1. KAgClF (space group P6$_3$mc, No. 186): r2SCAN+rVV10 computed band gap 2.39 eV
2. Li$_2$AgPtCl$_8$ (space group P-1, No. 2): r2SCAN meta-GGA distance to the next valence band of its spin 0.62 eV
3. Sc$_3$NiGa$_3$Ge$_2$ (space group P-62m, No. 189): r2SCAN meta-GGA bulk modulus 101 GPa
4. Na$_3$Pu$_4$O$_{12}$ (space group P-1, No. 2): r2SCAN meta-GGA electron mass (at 7° from [011]) 3.6 m_e, electron mass (at 19° from [110]) 14 m_e, electron mass (at 18° from [101]) 20 m_e
5. LuCoGa$_5$ (space group P4/mmm, No. 123): r2SCAN meta-GGA (remark: metallic, and in good metals electrons carry most of the heat) bulk over shear modulus 1.66, longitudinal sound speed 4.65 km/s, transverse sound speed 2.69 km/s, mean sound speed 2.99 km/s, Debye temperature 350 K, minimum lattice thermal conductivity 0.87 W/(m K) [lab value: Debye temperature = 344 K (calorimetric, T^3 term of heat capacity from earlier work)]
6. C$_6$H$_6$AgBF$_4$N$_4$ (space group Pc, No. 7): r2SCAN+rVV10 energy above hull 224 meV/atom, cohesive energy 4.90 eV/atom, density 2.38 g/cm³
7. Nb4CuGaC2 (space group P-6m2): r2SCAN meta-GGA electrons per atom (filled shells, Ga 4p) 2.1, band centre from the Fermi level (filled shells, Ga 4p) -2.99 eV, electrons per atom (filled shells, C 2p) 3.1, band centre from the Fermi level (filled shells, C 2p) -4.68 eV
8. C$_{10}$H$_{10}$FN$_2$O$_2$V (space group C2/c, No. 15): r2SCAN+rVV10 quadrupole coupling size (V) 12.3 MHz, highest NQR line (V) 2.64 MHz, field gradient Vzz (O) 6.03 ×10²¹ V/m², field gradient's asymmetry (O) 0.60, quadrupole coupling size (O) 3.73 MHz, highest NQR line (O) 1.05 MHz